Q: What does PBEsol give for TaNb3Mn2In2 (space group I4/mmm)?
A: The volume is 17 Å³ per atom.

Task: estimate the r2SCAN result for rock-salt strontium polonide.
Answer: volume 40 Å³ per atom
As measured, it has a volume of 39.23 Å³/atom (diffraction).

Q: What does r2SCAN give for Nb3In (space group Pm-3n)?
A: The volume is 19 Å³ per atom.
In experiments on it, the volume is 18.64 Å³/atom (diffraction).

Q: What does PBEsol give for CuPSe (space group Pnma)?
A: The volume is 19 Å³ per atom.